Calculated properties

| crystal | space group | system | theory | remark | result | experiment |
|---|---|---|---|---|---|---|
| GeSb₂Se₄ | R3m, #160 | freestanding sheet, 1 layer | r²SCAN+rVV10 | doubtful | IP 4.94 eV | - |
| NiCoSi₄ | - | (112̄0) thin film, about 9 Å thick ({110} on the underlying cubic axes), with Ir for the outermost Co | PBE | - | work function φ 4.82 eV | - |
| theta-alumina | - | - | PBE0@PBE | - | computed width of the largest electronic gap close to EF 7.010 eV; computed energy of the lowest unoccupied state relative to the highest occupied state 7.010 eV | band gap = 7.4 eV (θ) |
| MoGeSi | Cmcm, #63 | - | MACE-MPA-0 (machine-learned potential) | - | Hill-averaged shear modulus GH 148.2 GPa; isotropic Young's modulus in the Voigt–Reuss–Hill (VRH) scheme 352.3 GPa | - |
| GaIn₃Te₄ | Pm, #6 | freestanding sheet, 1 layer | r²SCAN+D3(BJ) | - | computed band-gap energy 1.71 eV | - |
| 2H epsilon-gallium selenide | - | freestanding sheet, 4 layers | MS2 | - | IP 5.40 eV | GaSe (P-6m2): ionisation energy = 5.4 eV (ultraviolet photoemission in ultrahigh vacuum) |
| GaAl3O6 | R-3 | Pb substituting for Ga, 1 in 4 | PBE | - | net spin magnetisation per cell 0.971 μ_B; maximum spin magnetic moment on a single atom 0.275 μ_B | - |
| WC-type niobium nitride | - | (112̄0) facet, 7.3 Å film | PBE | doubtful: it includes the strain energy of another functional's geometry | surface energy 2.96 J/m^2 | - |